DFT results

formula; space group; system; observed; method; result
beta-Co; -; -; bulk modulus = 182 GPa (300 K); PBE; bulk modulus 224 GPa
Rb2Se3; Cmc2_1, no. 36; -2.25% uniaxial strain along [010]; -; PBEsol; "maximum first-shell bond length around rubidium 3.892 Å; average transverse strain 0.687 %"